Computed values

Q: What does HSE06 give for Al2Se3 (Cc)?
A: The computed least direct gap is 3.05 eV and the computed band gap with spin-orbit coupling is 3.01 eV.
Measurements on it find a band gap of 3.1 eV.

Task: estimate the HSE06 result for orthorhombic SrMgO2 (Pnma, no. 62).
Answer: computed least direct gap 5.25 eV

Q: What does HSE06 give for triclinic Ag14Sb12O37 (P1, no. 1)?
A: The computed least direct gap is 1.04 eV.

Q: What does HSE06 give for rhombohedral AlRuO3 (R32, no. 155)?
A: The computed least direct gap is 1.92 eV and the computed band gap with spin-orbit coupling is 1.49 eV.

Q: What does HSE06+D3 give for monoclinic Ag2CdSiSe3S (Cm, no. 8)?
A: The computed least direct gap is 1.72 eV, the computed band gap with spin-orbit coupling is 1.59 eV, the density is 5.46 g/cm³ and the energy above competing phases is 39 meV/atom.

Task: estimate the HSE06 result for orthorhombic Ba2BiInSe5 (Pnma, no. 62).
Answer: computed least direct gap 2.41 eV and computed band gap with spin-orbit coupling 2.06 eV
Experimentally, Ba2BiInSe5 (Cmc21) has a band gap of 1.4 eV.

Task: estimate the HSE06 result for rhombohedral CdIn2Se3S (R-3m, no. 166).
Answer: computed least direct gap 1.35 eV and computed band gap with spin-orbit coupling 1.23 eV

Task: estimate the HSE06 result for trigonal RbB5C7N4 (P3m1, no. 156).
Answer: computed least direct gap 0.94 eV and computed band gap with spin-orbit coupling 0.60 eV

Task: estimate the HSE06 result for trirutile MgTa2O6.
Answer: computed least direct gap 4.50 eV, computed band gap with spin-orbit coupling 4.46 eV, density 7.82 g/cm³ and energy above competing phases -37 meV/atom
Experimentally, it has an optical gap of 4.28 eV (at an unstated temperature, from the absorption edge in transmission, on a single crystal).

Task: estimate the HSE06 result for tetragonal Ag2CdSiS4 (I-4, no. 82).
Answer: computed least direct gap 2.72 eV and computed band gap with spin-orbit coupling 2.41 eV
Experimentally, Ag2CdSiS4 (Pmn21) has a band gap of 2.56 eV (powder, diffuse reflectance).

Task: estimate the HSE06 result for rhombohedral Tl2GeO3 (R-3m, no. 166) (without spin polarization).
Answer: computed least direct gap 3.65 eV and density 6.01 g/cm³

Task: estimate the HSE06 result for wülfingite (Zn(OH)2).
Answer: computed least direct gap 4.99 eV

Q: What does HSE06 give for trigonal ordered Ge0.5Si0.5O2 (P3121, no. 152)?
A: The computed least direct gap is 6.66 eV and the computed band gap with spin-orbit coupling is 6.55 eV.

Task: estimate the HSE06 result for monoclinic NbKrF7 (P21/c, no. 14).
Answer: computed least direct gap 5.49 eV

Task: estimate the HSE06 result for monoclinic Ir2BiSb5 (C2/m, no. 12).
Answer: computed least direct gap 0.22 eV

Q: What does HSE06 give for CaMoO4 (I41/amd)?
A: The computed least direct gap is 5.28 eV.
In the lab, CaMoO4 (I41/a) shows a band gap of 3.87 eV (powder, optical band gap).

Q: What does HSE06 give for Cs2TlYI6 (P21/c)?
A: The computed least direct gap is 3.85 eV and the computed band gap with spin-orbit coupling is 3.34 eV.

Q: What does r²SCAN+D4 give for triclinic Li4Pt(C6H4O2N)(C6H4O3N)3·4H2O (P1, no. 1)?
A: The computed least direct gap is 1.81 eV.

Task: estimate the HSE06 result for MgInSbTe (Pca21).
Answer: computed least direct gap 1.78 eV and computed band gap with spin-orbit coupling 1.53 eV

Task: estimate the HSE06 result for orthorhombic ZnSnAsP (I212121, no. 24).
Answer: computed least direct gap 1.20 eV

Q: What does r²SCAN give for rhombohedral Ca3SiO5 (R3m)?
A: The computed least direct gap is 3.82 eV.

Q: What does HSE06 give for orthorhombic As2O5 (Pnna, no. 52)?
A: The computed least direct gap is 3.95 eV, the computed band gap with spin-orbit coupling is 3.95 eV, the density is 3.94 g/cm³ and the energy above competing phases is 19 meV/atom.
Experimentally, As2O5 (phase not stated) has a density of 4.32 g/cm³ (described as amorphous powder).

Task: estimate the HSE06 result for Ba3Ge2H2O6 (R-3m).
Answer: computed least direct gap 5.74 eV

Task: estimate the HSE06 result for triclinic GeH2TeO6 (P1, no. 1).
Answer: computed least direct gap 4.20 eV

Q: What does HSE06 give for monoclinic Na23Sb7S31 (C2, no. 5)?
A: The computed least direct gap is 2.15 eV.

Q: What does HSE06+D3 give for orthorhombic AlOBr (Pca21, no. 29)?
A: The computed least direct gap is 4.46 eV, the computed band gap with spin-orbit coupling is 4.37 eV, the density is 3.47 g/cm³ and the energy above competing phases is 56 meV/atom.

Task: estimate the HSE06 result for monoclinic RbTa3O7(O2) (C2/m, no. 12).
Answer: computed least direct gap 4.04 eV, computed band gap with spin-orbit coupling 4.02 eV, density 6.65 g/cm³ and energy above competing phases 89 meV/atom

Q: What does HSE06 give for monoclinic FeAsO4 (P21/c, no. 14)?
A: The computed least direct gap is 4.17 eV.

Q: What does HSE06 give for orthorhombic TaMoTe3I (Pmna, no. 53)?
A: The computed least direct gap is 1.23 eV.

Task: estimate the HSE06+D3 result for monoclinic GaTe.
Answer: computed least direct gap 1.57 eV, computed band gap with spin-orbit coupling 1.46 eV, density 5.74 g/cm³ and energy above competing phases -67 meV/atom
When GaTe (C2/m) is measured, the band gap is 1.66 eV (monoclinic layered, photoluminescence), the band gap is 1.66 eV (298 K) and the density is 5.44 g/cm³ (monoclinic).

Q: What does HSE06 give for monoclinic VO2F (P21/c, no. 14)?
A: The computed least direct gap is 3.27 eV.

Task: estimate the HSE06 result for rhombohedral KBiO3 (R-3, no. 148).
Answer: computed least direct gap 2.77 eV and computed band gap with spin-orbit coupling 2.68 eV
Experiment gives KBiO3 (phase not stated) a band gap of 2.04 eV.